DFT results

BaLa2In2S7 (Pbam); r2SCAN meta-GGA; cohesive energy 4.77 eV per atom
Ce₇Ni₃ (P6₃mc); revPBE; elastic constant C33 71.0 GPa; elastic constant C44 16.7 GPa; elastic constant C66 16.5 GPa
SbAs (R3m); r²SCAN+rVV10; volume 25.9 Å³/atom; vs experiment: SbAs (R-3m): volume = 25.35 Å³/atom (diffraction)
body-centered cubic Mo; r²SCAN+D3; lattice constant a 3.137 Å; vs experiment: a = 3.14 Å (bcc, 293 K)
spinel ZnGa2O4 (Fd-3m); r²SCAN+D4; isotropic shear modulus 87.8 GPa; isotropic Young's modulus 230 GPa; isotropic Poisson's ratio 0.310; elastic constant C11 276 GPa; elastic constant C12 165 GPa; elastic constant C13 165 GPa; vs experiment: Young's modulus = 227 GPa (polycrystal)
Tl₃TaS₄ (I-43m); HSE06 hybrid DFT; energy of formation -0.75 eV/atom
Mg7Si4O14(OH)2 (C2); DFT (PBE); energy of formation -2.58 eV/atom
cubic perovskite KMnF3 (Pm-3m); PBE+U; volume 15.7 Å³/atom; vs experiment: volume = 14.70 Å³/atom (298 K, diffraction)